Computed values

Q: What does DFT-r2SCAN give for monoclinic Ca2Pd2Ag in C2/c?
A: The density of states within about 0.2 eV of the Fermi energy is 0.307 states/eV per atom, the arithmetic mean of the Voigt and Reuss shear moduli is 23.43 GPa, the E_Hill is 62.61 GPa, the ν_VRH is 0.336, the polycrystalline longitudinal elastic wave velocity vl is 3.929 km/s and the aggregate shear-wave velocity VS is 1.952 km/s.

Q: What does DFT-r2SCAN give for Co3Si2 in R-3m?
A: The density of states within about 0.2 eV of the Fermi energy is 0.583 states/eV per atom, the spin polarization near EF is -49.48 % and the max. atomic spin moment ms is 0.562 Bohr magnetons.

Q: What does DFT-PBEsol give for ZrMoCN in R3m?
A: The density of states within about 0.2 eV of the Fermi energy is 0.365 states/eV per atom and the avg. Fermi velocity vF is 5.078 10⁵ m/s.

Q: What does DFT-HSE06 give for orthorhombic ordered Ta0.5Nb0.5Co3 in Pmm2?
A: The density of states within about 0.2 eV of the Fermi energy is 0.417 states/eV per atom, the spin polarization near EF is -14.99 % and the max. atomic spin moment ms is 1.871 Bohr magnetons.

Q: What does DFT-PBEsol give for orthorhombic CuScGaTe4 in P222?
A: The density of states within about 0.2 eV of the Fermi energy is 0.586 states/eV per atom.

Task: estimate the DFT (LDA) result for tetragonal SrMg4Ge3 in P4/mmm.
Answer: density of states within about 0.2 eV of the Fermi energy 0.191 states/eV per atom

Q: What does rSCAN give for tetragonal Sc2Rh4PbAl in P4/mmm?
A: The density of states within about 0.2 eV of the Fermi energy is 0.293 states/eV per atom.

Task: estimate the DFT-HSE06 result for In2Ga2N3As in R3m.
Answer: density of states within about 0.2 eV of the Fermi energy 0.060 states/eV per atom

Task: estimate the DFT-HSE06 result for tetragonal ordered Hf0.5Ti0.5Zr2Ga2 in P4/m.
Answer: density of states within about 0.2 eV of the Fermi energy 0.439 states/eV per atom, spin polarization near EF -5.46 % and max. atomic spin moment ms 1.478 Bohr magnetons

Task: estimate the HSE12 result for tetragonal TiNi5Cu2 in I4/mmm (+1.6% isotropic strain within the (001) plane).
Answer: density of states within about 0.2 eV of the Fermi energy 0.171 states/eV per atom, E_strain 2.344 meV/atom and average in-plane stress (tensile positive) 2.054 GPa

Task: estimate the DFT-r2SCAN result for rhombohedral WRu4NiAl2 in R-3m.
Answer: density of states within about 0.2 eV of the Fermi energy 0.651 states/eV per atom

Task: estimate the DFT-PBEsol result for InHfTi2N4 in P2/m (+2.25% shear strain between [001] and [010]).
Answer: density of states within about 0.2 eV of the Fermi energy 0.464 states/eV per atom, E_strain 2.469 meV/atom and shearing stress 3.277 GPa

Q: What does HSE12 give for Ru7Al in I4/mmm?
A: The density of states within about 0.2 eV of the Fermi energy is 0.637 states/eV per atom.

Q: What does DFT-PBEsol give for tetragonal BaMgNi5P2 in P4/mmm (ε_[110] = +1%, uniaxial)?
A: The density of states within about 0.2 eV of the Fermi energy is 0.652 states/eV per atom, the E_strain is 0.037 meV/atom and the uniaxial stress σ (positive in tension) is 0.186 GPa.

Q: What does BEEF-vdW give for tetragonal YPd5Al2 in I4/mmm (under 15 GPa pressure)?
A: The density of states within about 0.2 eV of the Fermi energy is 0.264 states/eV per atom.

Task: estimate the WC result for B2 CoGa in Pm-3m (-1.5% isotropic strain within the (111) plane).
Answer: density of states within about 0.2 eV of the Fermi energy 0.690 states/eV per atom and avg. Fermi velocity vF 2.667 10⁵ m/s

Q: What does r²SCAN+rVV10 give for orthorhombic IrCuZn6 in Pmm2?
A: The density of states within about 0.2 eV of the Fermi energy is 0.277 states/eV per atom.

Task: estimate the DFT-r2SCAN result for PtCu3 in Pm-3m (+1% biaxial strain in the (110) plane).
Answer: density of states within about 0.2 eV of the Fermi energy 0.421 states/eV per atom, E_strain 2.178 meV/atom and average in-plane stress (tensile positive) 2.835 GPa

Task: estimate the DFT-r2SCAN result for monoclinic Ir3Pt2Ni in C2/m.
Answer: density of states within about 0.2 eV of the Fermi energy 1.265 states/eV per atom, arithmetic mean of the Voigt and Reuss shear moduli 145.7 GPa, E_Hill 378.5 GPa, ν_VRH 0.299, polycrystalline longitudinal elastic wave velocity vl 5.010 km/s and aggregate shear-wave velocity VS 2.683 km/s

Task: estimate the DFT-PBEsol result for monoclinic BePbPSb in Cc.
Answer: density of states within about 0.2 eV of the Fermi energy 0.121 states/eV per atom, arithmetic mean of the Voigt and Reuss shear moduli 29.86 GPa, E_Hill 76.19 GPa, ν_VRH 0.276, polycrystalline longitudinal elastic wave velocity vl 3.904 km/s and aggregate shear-wave velocity VS 2.172 km/s

Task: estimate the vdW-DF-C09 result for cubic Ca8Co in Fm-3m (ε_[110] = -1.5%, uniaxial) (remark: doubtful).
Answer: density of states within about 0.2 eV of the Fermi energy 0.682 states/eV per atom

Q: What does AM05 give for Ru4Co2PdNi in Amm2?
A: The density of states within about 0.2 eV of the Fermi energy is 1.336 states/eV per atom, the spin polarization near EF is -4.54 % and the max. atomic spin moment ms is 1.263 Bohr magnetons.

Q: What does r²SCAN+D3(BJ) give for rhombohedral ordered TiS0.5Se0.5Te in R3m (in the unit cell of Mo2SSeTe2)?
A: The density of states within about 0.2 eV of the Fermi energy is 0.588 states/eV per atom.

Q: What does DFT-r2SCAN give for tetragonal Co2B (dicobalt boride) in I4/mcm (biaxially strained by +2.4% in the (001) plane, cell otherwise fixed)?
A: The density of states within about 0.2 eV of the Fermi energy is 0.549 states/eV per atom, the spin polarization near EF is -61.57 % and the max. atomic spin moment ms is 1.497 Bohr magnetons.
As measured, unstrained Co2B (tetragonal I4/mcm) has an ordered moment of 0.76 μB (for Co, magnetization).

Q: What does DFT-r2SCAN give for rhombohedral RuPdGe2Si2 in R-3m (in the unit cell of RuNiGe2Si2)?
A: The density of states within about 0.2 eV of the Fermi energy is 0.339 states/eV per atom.

Q: What does DFT-HSE06 give for HfPt2Se5Te in P3m1 (-0.75% biaxial strain in the (0001) plane) (remark: doubtful: the average over energy may be far from the value at the Fermi level itself, and can even change the other way)?
A: The density of states within about 0.2 eV of the Fermi energy is 0.066 states/eV per atom.

Task: estimate the optB88-vdW result for cubic NiCu in Pm-3m.
Answer: density of states within about 0.2 eV of the Fermi energy 1.746 states/eV per atom, avg. Fermi velocity vF 1.762 10⁵ m/s, spin polarization near EF -37.81 % and max. atomic spin moment ms 0.152 Bohr magnetons

Q: What does MS2 give for monoclinic CoPtNi2Si4 in Pm (ε_[100] = +1%, uniaxial)?
A: The density of states within about 0.2 eV of the Fermi energy is 0.257 states/eV per atom.

Q: What does DFT-HSE06 give for L10 NbIr?
A: The density of states within about 0.2 eV of the Fermi energy is 0.595 states/eV per atom and the avg. Fermi velocity vF is 8.704 10⁵ m/s.

Q: What does DFT-r2SCAN give for orthorhombic Co3PtAl4 in Pmmm?
A: The density of states within about 0.2 eV of the Fermi energy is 0.412 states/eV per atom.

Task: estimate the DFT-r2SCAN result for MnAgCuAl in F-43m (-1% biaxial strain in the (001) plane).
Answer: density of states within about 0.2 eV of the Fermi energy 0.334 states/eV per atom, avg. Fermi velocity vF 8.295 10⁵ m/s, spin polarization near EF -21.32 %, max. atomic spin moment ms 3.880 Bohr magnetons, E_strain 0.135 meV/atom and average in-plane stress (tensile positive) -0.153 GPa

Task: estimate the DFT (LDA) result for hexagonal PtMo2Se2Te4 in P-6m2 (-2% isotropic strain within the (0001) plane).
Answer: density of states within about 0.2 eV of the Fermi energy 0.379 states/eV per atom